When ZrBeSi (P6_3/mmc, hexagonal) ((10-10) in-plane biaxial strain of -0.75%) is calculated with r2SCAN meta-GGA, the cell parameter along the c axis is 7.195 angstrom, the theoretical density is 4.943 g/cm^3, the avg. NN distance r_NN is 2.362 angstrom, the d_min(Zr–first shell) is 2.793 angstrom, the longest Zr–X distance (X = first-shell neighbor) is 2.817 angstrom and the strain along the (10-10) plane normal is 0.380 %. Experimentally, unstrained ZrBeSi (filled NiAs type, P63/mmc) has a = 3.71, c = 7.19 Å (X-ray diffraction) and a density of 4.95 g/cm³ (X-ray diffraction). When ordered Hf0.2Zr0.8O2 (I4/m, tetragonal) ((100) in-plane biaxial strain of +1%) is calculated with DFT (PBE), the cell parameter along the c axis is 5.163 angstrom, the theoretical density is 6.902 g/cm^3, the avg. NN distance r_NN is 2.212 angstrom, the d_min(O–first shell) is 2.207 angstrom, the longest O–X distance (X = first-shell neighbor) is 2.237 angstrom and the strain along the (100) plane normal is -0.670 %. When Au5Sb (R32, rhombohedral) ((0001) in-plane biaxial strain of +1.6%) is calculated with DFT (PBEsol) (remark: doubtful), the cell parameter along the c axis is 13.73 angstrom. We ran r2SCAN meta-GGA on Pb2ZrTiO6 (I4mm, tetragonal) (remark: doubtful) and found that its cell parameter along the c axis is 8.365 angstrom, its d_min(Zr–first shell) is 1.945 angstrom and its longest Zr–X distance (X = first-shell neighbor) is 2.380 angstrom. When Fe2PtNi9 (P4/mmm, tetragonal) ((100) in-plane biaxial strain of +3%) is calculated with DFT (PBEsol), the cell parameter along the c axis is 10.85 angstrom, the theoretical density is 10.32 g/cm^3, the avg. NN distance r_NN is 2.449 angstrom, the d_min(Ni–first shell) is 2.419 angstrom, the longest Ni–X distance (X = first-shell neighbor) is 2.650 angstrom and the strain along the (100) plane normal is -3.656 %. When Sn2ZrTiO6 (P4mm, tetragonal) is calculated with DFT (PBE) (remark: doubtful), the cell parameter along the c axis is 9.211 angstrom. We ran DFT (PBEsol) on ordered Zr0.2Ti0.8N (I4/m, tetragonal) (uniaxial [100] strain of -3%) and found that its cell parameter along the c axis is 4.319 angstrom, its theoretical density is 6.049 g/cm^3, its avg. NN distance r_NN is 2.064 angstrom, its d_min(N–first shell) is 2.019 angstrom, its longest N–X distance (X = first-shell neighbor) is 2.202 angstrom and its mean lateral strain ε_lat is 0.658 %. When WCoCuAl (P4mm, tetragonal) (uniaxial [100] strain of -1%) is calculated with r2SCAN meta-GGA, the cell parameter along the c axis is 6.517 angstrom, the theoretical density is 10.96 g/cm^3, the avg. NN distance r_NN is 2.463 angstrom, the d_min(Cu–first shell) is 2.473 angstrom, the longest Cu–X distance (X = first-shell neighbor) is 2.826 angstrom and the mean lateral strain ε_lat is 0.374 %. When Al2NP (P3m1) (-2.25% biaxial strain in the (10-10) plane) is calculated with DFT (PBE), the cell parameter along the c axis is 5.664 angstrom, the theoretical density is 2.769 g/cm^3, the avg. NN distance r_NN is 2.013 angstrom, the d_min(Al–first shell) is 1.887 angstrom, the longest Al–X distance (X = first-shell neighbor) is 2.098 angstrom and the strain along the (10-10) plane normal is 1.661 %. When VFe2Co (P4/mmm, tetragonal) (uniaxial [100] strain of +0.75%) is calculated with DFT (PBEsol) (remark: doubtful), the cell parameter along the c axis is 5.425 angstrom, the theoretical density is 8.236 g/cm^3, the avg. NN distance r_NN is 2.440 angstrom, the d_min(Co–first shell) is 2.443 angstrom, the longest Co–X distance (X = first-shell neighbor) is 2.885 angstrom and the mean lateral strain ε_lat is -0.272 %. We ran DFT (PBEsol) on BaPbS2 (R-3m, rhombohedral) (uniaxial [11-20] strain of -1%) and found that its cell parameter along the c axis is 21.28 angstrom, its theoretical density is 5.889 g/cm^3, its avg. NN distance r_NN is 3.037 angstrom, its d_min(Pb–first shell) is 3.010 angstrom, its longest Pb–X distance (X = first-shell neighbor) is 3.020 angstrom and its mean lateral strain ε_lat is 0.326 %. When WSe3 (P4/ncc, tetragonal) is calculated with DFT (PBE) (remark: doubtful), the cell parameter along the c axis is 13.48 angstrom. We ran DFT (PBEsol) on NaPdPSe4 (I4/mcm) (-1.5% biaxial strain in the (100) plane) and found that its cell parameter along the c axis is 12.80 angstrom, its theoretical density is 4.444 g/cm^3, its avg. NN distance r_NN is 2.380 angstrom, its d_min(Pd–first shell) is 2.434 angstrom, its longest Pd–X distance (X = first-shell neighbor) is 2.434 angstrom and its strain along the (100) plane normal is 1.506 %. When Ag3Au3GaSb (R3m, rhombohedral) is calculated with DFT (PBE) (remark: doubtful), the cell parameter along the c axis is 23.52 angstrom. When LaInGa (P-6m2, hexagonal) ((10-10) in-plane biaxial strain of +1.5%) is calculated with DFT (PBEsol), the cell parameter along the c axis is 4.443 angstrom, the theoretical density is 6.816 g/cm^3, the avg. NN distance r_NN is 2.864 angstrom, the d_min(In–first shell) is 2.600 angstrom, the longest In–X distance (X = first-shell neighbor) is 2.619 angstrom and the strain along the (10-10) plane normal is -0.806 %. When Ti2CS2 (I4/mmm, tetragonal) is calculated with PBE+D3(BJ) (remark: doubtful), the cell parameter along the c axis is 10.12 angstrom. When La2SSe2 (P-6m2) (-1.5% biaxial strain in the (10-10) plane) is calculated with DFT (PBE), the cell parameter along the c axis is 9.296 angstrom, the theoretical density is 4.491 g/cm^3, the avg. NN distance r_NN is 2.900 angstrom, the d_min(La–first shell) is 2.676 angstrom, the longest La–X distance (X = first-shell neighbor) is 3.163 angstrom and the strain along the (10-10) plane normal is 1.548 %. We ran DFT (PBEsol) on Rb4GaVF12 (P-3m1, trigonal) (remark: doubtful) and found that its cell parameter along the c axis is 10.19 angstrom. When CsSnI2Br perovskite (P4/mmm, tetragonal) (uniaxial [100] strain of -1%) is calculated with DFT (PBEsol), the cell parameter along the c axis is 5.755 angstrom, the theoretical density is 4.463 g/cm^3, the avg. NN distance r_NN is 3.221 angstrom, the d_min(I–first shell) is 3.059 angstrom, the longest I–X distance (X = first-shell neighbor) is 3.093 angstrom and the mean lateral strain ε_lat is 0.069 %. We ran DFT (PBEsol) on ordered GaAs0.2Sb0.8 (R3m, rhombohedral) ((10-10) in-plane biaxial strain of +2%) and found that its cell parameter along the c axis is 53.21 angstrom, its theoretical density is 5.375 g/cm^3, its avg. NN distance r_NN is 2.598 angstrom, its d_min(As–first shell) is 2.486 angstrom, its longest As–X distance (X = first-shell neighbor) is 2.592 angstrom and its strain along the (10-10) plane normal is -1.232 %. We ran DFT (PBEsol) on NaLiGa2Te4 (P-42_1m, tetragonal) (remark: doubtful) and found that its cell parameter along the c axis is 11.05 angstrom. When graphite (C) (P6_3/mmc, hexagonal) ((0001) in-plane biaxial strain of +1%) is calculated with rVV10 (remark: doubtful), the cell parameter along the c axis is 6.749 angstrom. As measured, unstrained C (hexagonal graphite, P63/mmc) has a = 2.464, c = 6.711 Å (neutron diffraction). We ran DFT (PBEsol) on BaSrTi2O6 (P4/mmm, tetragonal) ((100) in-plane biaxial strain of -1.2%) and found that its cell parameter along the c axis is 7.771 angstrom, its theoretical density is 5.774 g/cm^3, its avg. NN distance r_NN is 2.105 angstrom, its d_min(Ti–first shell) is 1.911 angstrom, its longest Ti–X distance (X = first-shell neighbor) is 1.984 angstrom and its strain along the (100) plane normal is 0.812 %. When VMoZn6 (P4/mmm, tetragonal) ((100) in-plane biaxial strain of +2.4%) is calculated with DFT (PBEsol), the cell parameter along the c axis is 7.753 angstrom, the theoretical density is 8.116 g/cm^3, the avg. NN distance r_NN is 2.655 angstrom, the d_min(V–first shell) is 2.649 angstrom, the longest V–X distance (X = first-shell neighbor) is 2.715 angstrom and the strain along the (100) plane normal is -2.264 %. We ran DFT (PBE) on MoP (P-6m2, hexagonal) (uniaxial [11-20] strain of -0.8%) and found that its cell parameter along the c axis is 3.201 angstrom, its theoretical density is 7.281 g/cm^3, its avg. NN distance r_NN is 2.457 angstrom, its d_min(P–first shell) is 2.457 angstrom, its longest P–X distance (X = first-shell neighbor) is 2.461 angstrom and its mean lateral strain ε_lat is 0.193 %. When unstrained MoP (WC type, hexagonal, P-6m2) is measured, a = 3.23, c = 3.207 Å. When unstrained MoP (hexagonal, P-6m2) is measured, the density is 7.34 g/cm³ (298 K). We ran DFT (PBE) on NbMoN2 (P-3m1, trigonal) ((10-10) in-plane biaxial strain of -1.2%) and found that its cell parameter along the c axis is 5.692 angstrom, its theoretical density is 8.724 g/cm^3, its avg. NN distance r_NN is 2.185 angstrom, its d_min(Mo–first shell) is 2.176 angstrom, its longest Mo–X distance (X = first-shell neighbor) is 2.181 angstrom and its strain along the (10-10) plane normal is 0.954 %. We ran DFT (PBEsol) on Y3Cu2 (P6_3/m, hexagonal) ((11-20) in-plane biaxial strain of +1%) and found that its cell parameter along the c axis is 4.796 angstrom, its theoretical density is 5.628 g/cm^3, its avg. NN distance r_NN is 2.754 angstrom, its d_min(Y–first shell) is 2.835 angstrom, its longest Y–X distance (X = first-shell neighbor) is 3.629 angstrom and its strain along the (11-20) plane normal is -1.334 %. When Ga5AlN6 (P3m1, trigonal) ((10-10) in-plane biaxial strain of -3.6%) is calculated with DFT (PBE), the cell parameter along the c axis is 15.07 angstrom, the theoretical density is 5.778 g/cm^3, the avg. NN distance r_NN is 1.917 angstrom, the d_min(N–first shell) is 1.867 angstrom, the longest N–X distance (X = first-shell neighbor) is 1.946 angstrom and the strain along the (10-10) plane normal is 2.357 %. We ran DFT (PBEsol) on ordered Hf0.25Ti0.75O2 (P-4m2, tetragonal) ((100) in-plane biaxial strain of +1%) and found that its cell parameter along the c axis is 9.890 angstrom, its theoretical density is 5.150 g/cm^3, its avg. NN distance r_NN is 1.960 angstrom, its d_min(Hf–first shell) is 1.994 angstrom, its longest Hf–X distance (X = first-shell neighbor) is 2.183 angstrom and its strain along the (100) plane normal is -0.789 %. When Ti4HfCN4 (R3m) (+2% uniaxial strain along [11-20]) is calculated with DFT (PBE), the cell parameter along the c axis is 37.16 angstrom, the theoretical density is 7.070 g/cm^3, the avg. NN distance r_NN is 2.144 angstrom, the d_min(Hf–first shell) is 2.228 angstrom, the longest Hf–X distance (X = first-shell neighbor) is 2.265 angstrom and the mean lateral strain ε_lat is -0.453 %. We ran DFT (PBEsol) on hcp Hf ((10-10) in-plane biaxial strain of -1.5%) and found that its cell parameter along the c axis is 4.915 angstrom, its theoretical density is 14.03 g/cm^3, its avg. NN distance r_NN is 3.053 angstrom, its d_min(Hf–first shell) is 3.053 angstrom, its longest Hf–X distance (X = first-shell neighbor) is 3.173 angstrom and its strain along the (10-10) plane normal is 1.162 %. Measurements on unstrained Hf (alpha, close-packed hexagonal, P63/mmc) find a = 3.197, c = 5.057 Å. Measurements on unstrained Hf (hexagonal, P63/mmc) find a density of 13.31 g/cm³ (298 K). When Cu2ZnSnSe4 (I-42m, tetragonal) ((100) in-plane biaxial strain of +0.75%) is calculated with DFT (PBEsol), the cell parameter along the c axis is 11.41 angstrom, the theoretical density is 5.701 g/cm^3, the avg. NN distance r_NN is 2.424 angstrom, the d_min(Sn–first shell) is 2.595 angstrom, the longest Sn–X distance (X = first-shell neighbor) is 2.595 angstrom and the strain along the (100) plane normal is -0.977 %. Experiment gives unstrained Cu2ZnSnSe4 (stannite, I-42m) a = 5.688, c = 11.341 Å (300 K) and a density of 5.67 g/cm³ (298 K).